DFT results

L10 NiFe (No. 123) by GGA-PBE → mean atomic volume 11.3 Å³ per atom; vs measured: volume 11.49 Å³/atom (diffraction)
TaMoTeSe<sub>3</sub>, isolated sheet by WC → heat of formation -0.58 eV per atom
Na2TaNbO6 (C2) by SevenNet-l3i5 (machine-learned potential) → incompressibility 68 GPa
LaSb<sub>2</sub> (No. 64), H<sub>i</sub><sup>0</sup> defect, 24-atom host supercell by r²SCAN (remark: doubtful) → N(E) within ~0.4 eV of E<sub>F</sub> 0.282 states/eV per atom
ordered In<sub>0.5</sub>Ga<sub>0.25</sub>Al<sub>0.25</sub>As (No. 8), (010) surface plane, t<sub>film</sub> = 6.3 Å by GGA-PBE → ionization potential (IP) 5.05 eV
ordered Sr<sub>0.5</sub>Ca<sub>0.5</sub>Ni<sub>2</sub>As<sub>2</sub> (No. 12), (010) surface plane, t<sub>film</sub> = 4.1 Å by WC (remark: doubtful: it includes the strain energy of another functional's geometry) → specific surface energy 1.10 J m-2
BiTaS<sub>4</sub> (No. 8), v<sub>Bi</sub><sup>0</sup> defect, 36 atoms per supercell, pure elements as reference by PBE+D3(BJ) → energy of formation 1.84 eV
ordered Si<sub>2.5</sub>Ge<sub>1.5</sub>C (No. 8), v<sub>Si</sub><sup>0</sup> defect (site 4 of 5), 30-atom host supercell by r²SCAN → maximum host-atom displacement 1.972 Å